orthorhombic calcium zirconium oxide [Pnma] by DFT (PBEsol) -> E$_{f}$ -3.4 eV per atom [experimental value: formation enthalpy -1766.9 kJ/mol, or -3.6625 eV/atom (perovskite, 298.15 K)]
LaOsSi3 [I4mm] by DFT (r2SCAN) -> a 4.283 Å, c 10.01 Å, density ρ 7.479 g/cc, average nearest-neighbor distance ⟨d$_{NN}$⟩ 2.522 Å
BaZnO$_{2}$ (barium zinc oxide) [P3$_{1}$21] by DFT (r2SCAN) (remark: without LO-TO splitting) -> ω$_{max}$(Γ) 628 cm⁻¹
B$_{5}$N$_{2}$P$_{2}$As [Cm] by GFN1-xTB (tight binding) (remark: doubtful) -> reciprocal of the direction-averaged inverse hole effective mass 0.342 m₀
Al$_{2}$B$_{2}$P$_{3}$Sb [R3m] by DFT (r2SCAN) -> mean atomic volume 18 Å³/atom
full-Heusler Co$_{2}$FeSn by WC -> density of states within about 0.2 eV of the Fermi energy 1.319 states/eV per atom, Fermi-surface average of v$_{F}$ 1.886 10⁵ m/s, spin polarisation of the electronic states near the Fermi level -72.52 %, largest local spin magnetic moment μ$_{spin}$ 2.916 Bohr magnetons
La2Co4Sb3As [Amm2] by hybrid DFT (HSE06) (remark: doubtful: it relaxed to a cell whose proportions differ from the given one's by over 8%) -> theoretical bandgap 0.0 eV
GdSc$_{3}$In$_{2}$N$_{6}$ [P3m1] by hybrid DFT (HSE06) -> conduction-band effective mass 0.36 m₀
W$_{2}$Mo$_{2}$Te$_{5}$SSe$_{2}$ [Pm] by GLLB-SC -> theoretical bandgap 1.2 eV
GeSi$_{7}$ [I$\bar{4}$2m] by DFT (LDA) -> theoretical bandgap 0.4 eV
PdS$_{2}$Cl$_{6}$ [P$\bar{1}$], at 1 GPa by HSE06+D3 -> a 4.372 Å, lattice constant b 6.615 Å, c 8.068 Å, density ρ 2.856 g/cc, average nearest-neighbor distance ⟨d$_{NN}$⟩ 2.093 Å, shortest Cl–neighbor distance in the first coordination shell 1.990 Å
MgCdZn$_{2}$S$_{4}$ [Cm] by HSEsol -> conduction-band effective mass 0.20 m₀
RbAsS2 [Cc, No. 9] by hybrid DFT (HSE06) -> mean atomic volume 34 Å³/atom
NaSeO$_{4}$ [P$\bar{1}$] by MACE-MPA-0 (machine-learned potential) -> lowest zone-centre optic mode frequency (negative when imaginary) 77.05 cm⁻¹
thortveitite-type scandium digermanate, -1.5% biaxial strain in the (100) plane by MS1 -> mean atomic volume 12 Å³/atom
AlGeO$_{3}$ [P$\bar{3}$1m], at 2.5 GPa by PET-MAD-S 1.6 (machine-learned potential) -> mean atomic volume 11 Å³/atom
Fe$_{2}$SnSi [Immm] by DFT (PBEsol) -> density of states within about 0.4 eV of the Fermi energy 0.724 states/eV per atom, ω$_{max}$(Γ) of the simulation cell 287.8 cm⁻¹
MgBi$_{2}$O$_{6}$ [C2/m] by optB88-vdW -> mean atomic volume 14 Å³/atom
LiRh$_{2}$In [Fm$\bar{3}$m] by hybrid DFT (HSE06) -> density of states within about 0.2 eV of the Fermi energy 0.448 states/eV per atom, Fermi-surface average of v$_{F}$ 8.000 10⁵ m/s
LiIrS$_{2}$ [P$\bar{3}$m1] by PET-OMat-S (machine-learned potential) -> shear modulus (VRH average) 38.76 GPa, VRH Young's modulus 99.38 GPa, single-crystal elastic constant C11 192.4 GPa, single-crystal elastic constant C12 63.88 GPa, single-crystal elastic constant C13 38.88 GPa, single-crystal elastic constant C33 82.94 GPa
Mo3S5Se [Cm] by SCAN+rVV10 (remark: doubtful: it includes the strain energy of another functional's geometry) -> E$_{f}$ -0.7 eV per atom
Nb$_{3}$Au [Pm$\bar{3}$n], +1.5% biaxial strain in the (111) plane by PET-OMat-S (machine-learned potential) -> mean atomic volume 18 Å³/atom [experimental value: unstrained Nb3Au (Pm-3n): volume 17.56 Å³/atom (diffraction)]
Zr$_{3}$TaC$_{2}$N$_{2}$ [R$\bar{3}$m], +1.5% biaxial strain in the (0001) plane by r²SCAN+D3(BJ)-ATM -> density of states within about 0.2 eV of the Fermi energy 0.296 states/eV per atom, strain energy 8.694 meV per atom, mean in-plane stress σ$_{∥}$ (positive = tensile) 7.689 GPa
RbLiH$_{2}$I$_{4}$ [I222] by DFT (PBEsol) -> E$_{f}$ -0.8 eV per atom